Calculated properties

We ran PET-OMat-S (machine-learned potential) on L10 FePt (space group P4/mmm) (+0.5% biaxial strain in the (001) plane) (remark: without LO-TO splitting) and found that its maximum zone-center phonon frequency (no LO-TO splitting) is 241 cm-1. We ran PBEsol on SnGeO4 (space group Cmmm) (+4.5% [100] uniaxial strain, lateral dimensions fixed) (remark: without LO-TO splitting) and found that its maximum zone-center phonon frequency (no LO-TO splitting) is 742 cm-1. We ran PET-OMAD-S (machine-learned potential) on Al2NP (space group P3m1) (-1% biaxial strain parallel to (11-20)) (remark: without LO-TO splitting) and found that its maximum zone-center phonon frequency (no LO-TO splitting) is 656 cm-1. We ran SevenNet-0 (machine-learned potential) on ZrHfN2 (space group P4/mmm) (uniaxial strain ε = +1% along [100]) (remark: without LO-TO splitting) and found that its maximum zone-center phonon frequency (no LO-TO splitting) is 374 cm-1. We ran r2SCAN on CuAu-type BiNa (remark: without LO-TO splitting) and found that its maximum zone-center phonon frequency (no LO-TO splitting) is 162 cm-1. We ran PBEsol on cubic ZrSrO3 (at 6 gigapascals) (remark: without LO-TO splitting) and found that its maximum zone-center phonon frequency (no LO-TO splitting) is 619 cm-1. We ran LDA on CuAgS (space group Cmcm) (-2.4% biaxial strain parallel to (010)) (remark: doubtful: it relaxed to a cell whose proportions differ from the given one's by over 8%; without LO-TO splitting) and found that its maximum zone-center phonon frequency (no LO-TO splitting) is 327 cm-1. We ran PBEsol on half-Heusler TiNiSb (remark: without LO-TO splitting) and found that its maximum zone-center phonon frequency (no LO-TO splitting) is 227 cm-1. When NbYN2S (space group P-6m2) (uniaxial strain ε = +1% along [0001]) is calculated with MACE-MPA-0 (machine-learned potential) (remark: without LO-TO splitting), the maximum zone-center phonon frequency (no LO-TO splitting) is 676 cm-1. We ran rigid-ion Morse (force field) on wurtzite MgO (space group P63mc) (+1.6% uniaxial strain along [0001]) (remark: without LO-TO splitting) and found that its maximum zone-center phonon frequency (no LO-TO splitting) is 612 cm-1. Experiment gives unstrained MgO (rocksalt, Fm-3m) a highest zone-centre phonon of 396.5 cm⁻¹ (single crystal, 295 K, infrared reflectance). When PbSi5Ge6 (space group P3m1) is calculated with PET-OMat-S (machine-learned potential) (remark: without LO-TO splitting), the maximum zone-center phonon frequency (no LO-TO splitting) is 390 cm-1. We ran PET-OMAD-S (machine-learned potential) on Zn3Cd3S5Se (space group Cm) (remark: without LO-TO splitting) and found that its maximum zone-center phonon frequency (no LO-TO splitting) is 321 cm-1. When SnInAg2 (space group Cmmm) is calculated with PET-MAD-S 1.6 (machine-learned potential) (remark: without LO-TO splitting), the maximum zone-center phonon frequency (no LO-TO splitting) is 146 cm-1. We ran PBEsol on trigonal K2GeF6 (uniaxial strain ε = -0.5% along [0001]) (remark: without LO-TO splitting) and found that its maximum zone-center phonon frequency (no LO-TO splitting) is 582 cm-1. Experiment gives unstrained K2GeF6 (P-3m1) a highest zone-centre phonon of 630 cm⁻¹ (powder, Raman). We ran PBE on ZnCdTe2 (space group P3m1) (-0.8% biaxial strain parallel to (0001)) (remark: without LO-TO splitting) and found that its maximum zone-center phonon frequency (no LO-TO splitting) is 164 cm-1. We ran PBEsol on LaLi4Rb (space group P6/mmm) (uniaxial strain ε = -1% along [0001]) (remark: without LO-TO splitting) and found that its maximum zone-center phonon frequency (no LO-TO splitting) is 310 cm-1.